Calculated properties

- MgIn$_2$Se$_4$ (magnesium indium selenide) in P-42m, neutral copper in an interstitial position (Cu$_\text{i}$), 28-atom supercell, referenced to the pure elements: r2SCAN formation enthalpy 0.95 eV
- BaHgSnS$_4$ in Ama2, bismuth substituting for tin (BiSn), 1 in every 4 substituted: PBEsol (remark: doubtful: the moment doesn't fit the electron count, so bands are partly filled on this k-mesh) total spin magnetic moment of the cell 0.757 μB, highest spin moment of any atom 0.176 μB
- CuAlSe2 in P42/m, (101) surface, 12.5 Å film: r2SCAN+D3(BJ) VBM depth below vacuum 5.86 eV
- MnAg6Pt2 in Immm: PBEsol+DMFT largest paramagnetic-state d-shell local moment at long times 3.991 μB, max. d-shell μ$_{inst}$ 4.066 μB
- ScHf3Te8 in C2/m, neutral Sc interstitial, 24-atom cell, from the pure elements: HSE06+D3(BJ) (remark: doubtful: it includes the strain energy of another functional's geometry) formation enthalpy -3.33 eV
- MnFeS$_2$ in P-4m2, free-standing 2D crystal, 1L nanosheet: r2SCAN+D3(BJ) magnetic moment per atom 1.87 μB per atom
- LaRu$_2$Si$_2$N in I4/mmm, (100) face, 10.2-Å-thick slab: r2SCAN+SOC DOS near E$_F$ (about ±0.2 eV) 0.373 states/eV per atom
- C15 TaV2 in Fd-3m, Mg substituting for Ta, 1 in 8: HISS DOS near E$_F$ (about ±0.4 eV) 0.608 states/eV per atom
- PbN3Cl in P21/m, S substituting for Cl, 1 in 6: r2SCAN+rVV10 (remark: doubtful: the moment doesn't fit the electron count, so bands are partly filled on this k-mesh) calculated widest DOS gap near the Fermi level E$_F$ 2.868 eV, calculated gap between the highest occupied and lowest unoccupied levels 0.000 eV
- Sb6TeO12 in R-3: rev-vdW-DF2 volume per atom 15.8 Å³/atom
- Zn4S3Se in P63mc, Br substituting for Se, 1 in 6: PBEsol substitution energy 1.58 eV
- Ni$_2$CuIn in I-4m2, (100) face, 5.6-Å-thick slab: LDA DOS near E$_F$ (about ±0.2 eV) 1.038 states/eV per atom
- TiIn$_3$Al$_4$N$_8$ in P3m1: PET-OMat-S (machine-learned potential) formation energy from the elements -0.76 eV per atom
- Nb$_2$Co$_3$Cu in Ama2, (010) face, 12.3-Å-thick slab: PBEsol magnetic moment per atom 0.14 μB per atom
- HfTa$_4$C$_5$ (tetratantalum hafnium pentacarbide) in I4/m, (100) face, 10.6-Å-thick slab: PBEsol surface energy σ 2.62 J m-2
- CaCo2SiGe in I4mm: PBEsol formation energy from the elements -0.60 eV per atom
- Ba$_2$ScBiO$_2$Te$_3$ in Cm: r2SCAN mass density 5.996 g/cc, mean distance to the closest neighbouring atom 2.478 Å, cell length a 14.45 Å, unit-cell edge length b 4.316 Å, c-axis lattice parameter 9.888 Å, β angle of the conventional unit cell 122.1 deg
- CN in Pnnm: HSE06 cell length a 3.913 Å, unit-cell edge length b 5.261 Å, c-axis lattice parameter 2.357 Å; vs lab value: a = 3.935 Å (single crystal, synchrotron single-crystal XRD, on the paper's own axes)
- Sr$_2$ZnTeO$_6$ in C2/m, silver substituting for zinc (AgZn), 1 in every 4 substituted: AM05 (remark: doubtful: it includes the strain energy of another functional's geometry) substitution energy 3.61 eV
- Hf$_4$Ni$_3$P$_8$ in P-4m2, selenium substituting for phosphorus (SeP) (site 3 of 4), doped with 12.5% selenium: PBEsol+DMFT largest paramagnetic-state d-shell local moment at long times 0.055 μB, max. d-shell μ$_{inst}$ 0.965 μB
- Ti$_5$TaCo$_6$, film, in (010) orientation,, thickness ≈ 12 Å, indexed as {110} in the underlying cubic cell, Ni substituted for the outermost Co: r2SCAN (remark: doubtful) work function φ 4.24 eV
- Al$_2$InGaP$_3$Sb in Amm2: HSE06 calculated bandgap energy 1.32 eV
- Ba$_4$PBiO in I4mm, antimony substituting for bismuth (SbBi), 1 in every 5 substituted: B3PW91 calculated widest DOS gap near the Fermi level E$_F$ 1.626 eV, calculated gap between the highest occupied and lowest unoccupied levels 1.626 eV
- tetragonal PbTiO3 in P4mm, As substituting for O (1-fold site), 1 in 18: r2SCAN total spin magnetic moment of the cell 1 μB, highest spin moment of any atom 0.314 μB
- NaCoNi2O6 in C2/m: HSE06 volume per atom 11.3 Å³/atom
- Rb2TiBr4I2 in C2/m, (010) surface, 15.0 Å film: N12-SX calculated direct gap E$_g$,dir 2.393 eV
- Y$_2$Co$_2$Ga in Cmmm, (100) face, 3.7-Å-thick slab: HSE06 magnetic moment per atom 0.43 μB per atom
- Mn2ZnGa in Fm-3m, (110) surface, 4.1 Å film: r2SCAN+rVV10 surface energy σ 1.45 J m-2
- ScAg$_3$Zn$_2$ in P6$_3$/mmc, hafnium substituting for scandium (HfSc), 1 in every 6 substituted: r2SCAN substitution energy 0.91 eV
- LaYBC$_2$ in I4mm, (100) face, 11.2-Å-thick slab: BEEF-vdW DOS near E$_F$ (about ±0.2 eV) 0.501 states/eV per atom
- Fe$_2$AlSi in P4/mmm, (110) face, 7.9-Å-thick slab: LDA magnetic moment per atom 0.38 μB per atom
- Hf$_2$TiO$_6$ in P4$_2$/mnm, (001) face, 14.0-Å-thick slab: LDA (remark: doubtful: it includes the strain energy of another functional's geometry) surface energy σ 2.33 J m-2